Computed values

optB88-vdW predicts that ordered W0.25Mo0.75Se2 [Pmm2] (+0.75% isotropic strain within the (010) plane) has an atomic volume of 21.7 Å^3/atom.

PET-OMat-S (machine-learned potential) gives PdNiSi2 [P2_1/m] (+0.75% isotropic strain within the (001) plane) an atomic volume of 13.8 Å^3/atom.

GGA-PBE predicts that Co3Al [P-3m1] (remark: not the ground state) has an atomic volume of 11.6 Å^3/atom.

rev-vdW-DF2 predicts that lead dibromide (PbBr2) [P6_3mc] has an atomic volume of 35.4 Å^3/atom. As measured, PbBr2 (Pnma) has a volume of 30.32 Å³/atom (diffraction).

LDA gives SiGe [Pmma] an atomic volume of 20.6 Å^3/atom.

r²SCAN gives triclinic bismuth niobate an atomic volume of 13.7 Å^3/atom. Experimentally, BiNbO4 (P-1) has a volume of 13.55 Å³/atom (diffraction).

LDA predicts that B2 ScAl [Pm-3m] (-2.4% biaxial strain in the (001) plane) has an atomic volume of 18.0 Å^3/atom.

GGA-PBE predicts that PbMg3S4 [R3m] has an atomic volume of 25.8 Å^3/atom.

GGA-PBE gives Ge3SSe2 [Immm] an atomic volume of 21.8 Å^3/atom.

GGA-PBE predicts that Cu2InGaO4 [P-3m1] (+1.2% biaxial strain in the (0001) plane) has an atomic volume of 13.0 Å^3/atom.

GGA-PBEsol gives Ca2Au2Pb [P4/mbm] an atomic volume of 24.3 Å^3/atom. In experiments on Ca2Au2Pb (P4/mbm), the volume is 24.72 Å³/atom (293 K, diffraction).

GGA-PBEsol gives blue gold (AuIn2) an atomic volume of 23.3 Å^3/atom. In experiments on it, the volume is 22.91 Å³/atom (diffraction).

PET-MAD-S 1.6 (machine-learned potential) gives Al2NAs [Pmn2_1] ([100] axis strained uniaxially by +1%) an atomic volume of 15.5 Å^3/atom.

SevenNet-l3i5 (machine-learned potential) predicts that FeCoAu [Pmm2] has an atomic volume of 14.0 Å^3/atom.

r²SCAN gives Sn [Pm-3m] an atomic volume of 28.5 Å^3/atom. When Sn (I41/amd) is measured, the volume is 27.05 Å³/atom (diffraction).

r2SCAN+rVV10 predicts that Bi2Te2S [R-3m] (+3.6% isotropic strain within the (0001) plane) has an atomic volume of 32.9 Å^3/atom. Experimentally, unstrained Bi2Te2S (R-3m) has a volume of 32.29 Å³/atom (diffraction).

GGA-PBE predicts that ordered Co2Si0.25Ge0.75 [P-6m2] has an atomic volume of 11.4 Å^3/atom.

revPBE gives IrPt2CuAl2 [P-4m2] an atomic volume of 17.5 Å^3/atom.

GGA-PBEsol predicts that ordered Hf0.5Zr0.5C [R-3m] has an atomic volume of 12.5 Å^3/atom.

GGA-PBEsol gives AgCu2Ga [P4/mmm] (+2% isotropic strain within the (001) plane) an atomic volume of 13.6 Å^3/atom.

PET-OMat-S (machine-learned potential) gives rock-salt chromium mononitride (remark: not the ground state) an atomic volume of 8.8 Å^3/atom. As measured, it has a volume of 8.92 Å³/atom (diffraction).

MACE-MPA-0 (machine-learned potential) predicts that Re3Fe3Pd2 [Amm2] has an atomic volume of 13.8 Å^3/atom.

GGA-PBE predicts that SrCaTi2O6 [P4/mmm] has an atomic volume of 12.0 Å^3/atom.

GFN1-xTB (tight binding) gives ordered Ge0.4Si0.6 [C2/m] (+1.2% isotropic strain within the (001) plane) an atomic volume of 23.2 Å^3/atom.